First-principles data

Formula, Symmetry, Case, Method, Remark, Calculated minimum vertical band gap [eV], expt.
ordered In0.8Al0.2As0.4Sb0.6, "R3m, #160", "(11-20) surface plane, film thickness 6.8 Å", HSEsol, -, 1.042, -
ZnWO4, P2/c, "(001) surface, 7.5 Å film", HSE06@PBE, -, 4.772, -
ordered Ga0.4Al0.6As, "R3m, #160", -, HSE06, -, 1.731, -
AlN, F-43m, -, LDA, -, 4.019, "AlN (F-43m): smallest direct gap 5.93 eV (film, spectroscopic ellipsometry)"
K2HgO2, "I4/mmm, #139", "(100) surface plane, film thickness 7.8 Å", PBE, -, 1.273, -
ordered CsBr0.5Cl0.5, "R-3m, #166", "(11-20) surface plane, film thickness 5.0 Å", HSE06@PBE, -, 5.272, -
ordered Sn0.5Ge0.5S, "Pmc21, #26", "sheet, 1 monolayer", HSE06@PBE, -, 2.308, -
MgCdS2, P3m1, "(11-20) surface, 6.1 Å film", HSE06@PBE, -, 3.524, -
ordered Mg0.5Zn0.5O, "Pmc21, #26", "(010) surface plane, film thickness 22.4 Å", HSE06@PBE, -, 3.449, "Mg0.5Zn0.5O (alloy, P63mc): band gap 4.5 eV (film)"
SnSiO4, Pmn21, -, HSE06+D3(BJ), -, 3.493, -
CaZn2P2, P-3m1, "(11-20) surface, 8.0 Å film", HSE06, -, 2.041, -
ScAlN2, P4/mmm, "(110) surface, 17.2 Å film", r2SCAN, -, 1.469, -
ordered BiSbS0.5Te2.5, "Pm, #6", "sheet, 3L", HSE06@PBE, -, 0.608, -
Tl6TeO6, "R-3, #148", "(0001) surface plane, film thickness 3.7 Å", PBE, -, 3.281, -
LiInBr2I2, "P2/m, #10", -, GLLB-SC, -, 2.877, -
wurtzite aluminum antimonide, "P63mc, #186", "(11-20) surface plane, film thickness 4.4 Å", PBEsol, -, 1.583, "bulk AlSb (F-43m): smallest direct gap 2.22 eV (300 K, optical)"
lithium metagermanate (Li2GeO3), "Cmc21, #36", -, PBEsol, -, 3.768, optical gap 6.0 eV
ordered InP0.6As0.4, "R3m, #160", -, r2SCAN, doubtful: the result may owe much to the strain of another method's geometry, 0.314, "InP0.6As0.4 (alloy, F-43m): band gap 0.93 eV (film, 4 K, photoluminescence)"
Na3As-type sodium phosphide, -, "(0001) surface plane, film thickness 4.4 Å", LDA, -, 0.677, -
CaZn2Sb2, P-3m1, "(11-20) surface, 8.8 Å film", PBEsol, -, 0.796, "bulk CaZn2Sb2 (P-3m1): band gap 0.26 eV (polycrystal, thermal gap from the Seebeck maximum)"
aluminum tantalate (AlTaO4), "C2/m, #12", "(110) surface plane, film thickness 7.2 Å", LDA, -, 3.867, -
ordered In0.8Ga0.2Sb, "I-4m2, #119", -, HSE06, -, 0.251, "In0.8Ga0.2Sb (alloy, F-43m): band gap 0.23 eV (polycrystal, 300 K, electrical and optical)"
MgZnSe2, P3m1, "(11-20) surface, 4.1 Å film", HSE06@PBE, -, 3.865, -
InB3P2Sb2, "R3m, #160", "(11-20) surface plane, film thickness 7.4 Å", r2SCAN, -, 1.044, -
SrZrO3, Pnma, "(001) surface, 11.7 Å film", RPBE, -, 3.732, -
Sr2PbO4-type cadmium stannate, -, "(010) surface plane, film thickness 14.9 Å", HSE06@PBE, -, 1.897, -
CsKBr2, -, "(11-20) film, about 7 Å thick, with Rb for the outermost Cs", PBE0@PBE, -, 5.758, -
M'-type yttrium tantalate, -, "(010) surface plane, film thickness 16.6 Å", PBE0@PBE, -, 6.889, bulk YTaO4 (C2/c): band gap 5.0 eV (transmittance)
silica (SiO2), "Cc, #9", "(010) surface plane, film thickness 8.8 Å", PBE, -, 1.607, "bulk SiO2 (P42/mnm): optical gap 8.75 eV (single crystal, 290 K, optical absorption threshold)"
ordered In0.8Ga0.2P, "Imm2, #44", -, HSE06@PBE, -, 1.522, "In0.8Ga0.2P (alloy, F-43m): band gap 1.54 eV (single crystal, 300 K, direct, absorption)"
Cu2O, Pn-3m, -, PBE, -, 0.465, "optical gap 2.0 eV (cuprite, cubic Pn-3m, single crystal, 300 K, Cu K-edge RIXS)"
NaMgF3, Pnma, "(001) surface, 10.7 Å film", HSE06@PBE, -, 8.161, -